Simulation summary

Q: What does SevenNet-l3i5+D3(BJ) (machine-learned potential) give for Bi2Sb2Se3Te3 in R3m, No. 160 (under uniaxial strain of -1% in the [1-100] direction)?
A: The volume per atom is 30 A^3/atom.

Task: estimate the r²SCAN+D3(BJ) result for GaIn3SSe3 in P3m1, No. 156 (-2% equibiaxial strain in (0001)).
Answer: volume per atom 27 A^3/atom

Q: What does SevenNet-l3i5 (machine-learned potential) give for calcium zirconium titanium oxide (Ca2ZrTiO6) in Pmm2, No. 25 (remark: doubtful: it relaxed to a cell whose proportions differ from the given one's by over 8%)?
A: The volume per atom is 14 A^3/atom.

Task: estimate the MACE-MPA-0 (machine-learned potential) result for Ga2NPSr4 in Amm2, No. 38.
Answer: volume per atom 28 A^3/atom

Task: estimate the DFT (LDA) result for RbF in Fm-3m.
Answer: volume per atom 20 A^3/atom
Experiment gives it a volume of 22.43 Å³/atom (diffraction).

Task: estimate the DFT-PBEsol result for CN3Nb2V2 in Imm2, No. 44.
Answer: volume per atom 10 A^3/atom

Task: estimate the r²SCAN+rVV10 result for AsO4P in Pnma, No. 62 (-0.8% equibiaxial strain in (001)).
Answer: volume per atom 12 A^3/atom
In the lab, unstrained AsO4P (Pnma) shows a volume of 12.71 Å³/atom (diffraction).

Task: estimate the EAM (force field) result for intermetallic TiWCu6 in Pmm2, No. 25.
Answer: volume per atom 13 A^3/atom

Task: estimate the GFN1-xTB (tight binding) result for Al4AsP3 in Amm2, No. 38 (-1.2% equibiaxial strain in (001)).
Answer: volume per atom 21 A^3/atom

Q: What does DFT (r2SCAN) give for bismuth dioxide in P42/mnm, No. 136?
A: The volume per atom is 15 A^3/atom.
Experimentally, BiO2 (P21/m) has a volume of 23.80 Å³/atom (298 K, diffraction).

Q: What does PET-OMAD-S (machine-learned potential) give for Cd8S3Se5 in P2/m?
A: The volume per atom is 21 A^3/atom.

Q: What does SevenNet-l3i5+D3(BJ) (machine-learned potential) give for indium aluminum arsenide (In2AlAs3) in P3m1, No. 156?
A: The volume per atom is 27 A^3/atom.